Simulation summary

At the HSE06 level, tetragonal SrCuO2 (+2.25% strain along the [100] axis, no transverse cell relaxation) shows a lowest optical phonon at the zone centre (negative if imaginary) of 142.6 cm⁻¹. According to rMGGAC, CdZnSe2 (P-4m2) (ε_biax = +2% in the (001) plane) (remark: doubtful: the pseudopotential, basis or grid may have caused an error) has a calculated smallest direct gap of 2.130 eV. Measurements on unstrained CdZnSe2 (alloy, F-43m) find a band gap of 2.1 eV (experimental value quoted from Adachi's 2009 compilation). At the MACE-MPA-0 (machine-learned potential) level, AlB6N4P3 (R3m) (ε_biax = +3% in the (0001) plane) shows a volume of 9 Å³ per atom. At the r2SCAN level, KNaMg2Si4O10F2 (C2/m) (-4.5% strain along the [100] axis, no transverse cell relaxation) shows an energy relative to the unstrained cell of 19.18 meV/atom and a uniaxial stress, positive in tension of -11.06 GPa. According to LAK, Au2ZnGeTe4 (I-4) (remark: doubtful: it includes the strain energy of another functional's geometry) has a formation energy of -0.2 eV per atom. At the optB86b-vdW level, Zr2NiIn (P4/mmm) shows a mean Fermi velocity of 2.920 10⁵ m/s. At the PET-MAD-S 1.6+D3(BJ) (machine-learned potential) level, Cs2H2FI3 (Fmm2) shows a formation energy of -1.4 eV per atom. At the HSE06 level, TaWMo2C4 (Pmm2) (remark: doubtful: it includes the strain energy of another functional's geometry) shows a formation energy of -0.2 eV per atom. At the SOGGA level, CsRb3Pd2H8 (P-4) (remark: doubtful: it includes the strain energy of another functional's geometry) shows a formation energy of -0.3 eV per atom. At the HSE06+D3 level, carbon subsulfide (Cmce) (under 2 GPa pressure) shows a lowest optical phonon at the zone centre (negative if imaginary) of 32.74 cm⁻¹. At the DD-RSH-CAM level, Sc2Hf2O7 (Fd-3m) shows a calculated band gap of 4.7 eV. At the PBEsol level, Cd3Cu (P4/mmm) (remark: without LO-TO splitting) shows a highest zone-center phonon of 164 cm⁻¹. According to r2SCAN0, GaAl2B2Sb5 (R3m) (-1.5% strain along the [0001] axis, no transverse cell relaxation) has a calculated smallest direct gap of 0.994 eV, an energy relative to the unstrained cell of 2.836 meV/atom and a uniaxial stress, positive in tension of -2.568 GPa. According to r2SCAN, Sr4AsBiO (I4mm) has a volume of 30 Å³ per atom. According to PBEsol, silica (P2_1/c) (ε_biax = +1.5% in the (100) plane) (remark: without LO-TO splitting) has a highest zone-center phonon of 1195 cm⁻¹. Experimentally, unstrained SiO2 (rutile (stishovite), P42/mnm) has a highest zone-centre phonon of 967 cm⁻¹ (Raman scattering). At the r2SCAN level, chalcopyrite-type zinc germanium phosphide shows a formation energy of -0.3 eV per atom. When it is measured, the formation enthalpy is -96.7 kJ/mol, or -0.251 eV/atom. At the PBEsol level, Ta2NiAl3 (R-3m) shows a volume of 14 Å³ per atom. According to PBEsol, Al7P2AsSb4 (R3m) has an elastic constant C13 of 33.90 GPa, an elastic constant C33 of 124.1 GPa, an elastic constant C44 of 29.16 GPa, a Poisson's ratio (Hill average) of 0.272, a Vickers hardness (empirical estimate) of 5.045 GPa and a longitudinal speed of sound in a polycrystal of 5.321 km/s. At the r2SCAN level, In2Ga5N4As3 (Cm) shows a lattice constant a of 15.71 Å, a lattice constant b of 3.603 Å, a lattice constant c of 8.885 Å, a density of 6.096 g/cm³, a mean distance to the nearest neighbour of 2.096 Å and a β of the conventional cell of 111.4 °. At the r2SCAN level, Zn2AlBiO6 (R3) shows a lowest optical phonon at the zone centre (negative if imaginary) of 107.3 cm⁻¹. According to r2SCAN, Y4SiGe3O14 (Pm) (remark: doubtful) has a hole mass (harmonic mean over directions) of 4.019 m_e. At the HSE06 level, Y3SnAs4 (Pm-3m) (remark: doubtful: it includes the strain energy of another functional's geometry) shows a formation energy of -1.3 eV per atom. At the PBEsol level, Mg2STe (R-3m) shows a volume of 21 Å³ per atom. According to PET-OMAD-S (machine-learned potential), Cu2HgTiS4 (I-42m) has a formation energy of -0.6 eV per atom.